DFT results

rVV10 predicts that Hf2WS3Se3 (space group P3m1) has a C44 of 13.70 GPa and a VRH Poisson's ratio of 0.230.
DFT (PBEsol) gives BaNb2O6 (space group Pbam) a static ε_r of 81.3. Experiment gives BaNb2O6 (orthorhombic) a static permittivity of 30 (ceramic, at microwave frequency).
DFT (PBEsol) predicts that Ag3Mg2BiO6 (space group C2/m) has a lowest optical phonon frequency at Γ (imaginary shown as negative) of 68.85 1/cm.
AM05 gives SrCuSF (space group P4/nmm) a V/N of 16.6 Å³ per atom. Experimentally, it has a volume of 16.94 Å³/atom (diffraction).
DFT (PBEsol) gives La2TiO5 (space group Cmcm) a V/N of 16.2 Å³ per atom. When La2TiO5 (Pnma) is measured, the volume is 15.46 Å³/atom (293 K, diffraction).
HSE12s gives SrMgHfPt2 (space group I-4m2) (remark: without LO-TO splitting) a highest optical phonon frequency at Γ of 295 1/cm.
BEEF-vdW gives Ta5W (space group P2/m) a calculated energy band gap of 0.00 eV.
DFT (r2SCAN) predicts that LaYSn2 (space group P4/mmm) has a heat of formation of -0.76 eV atom⁻¹.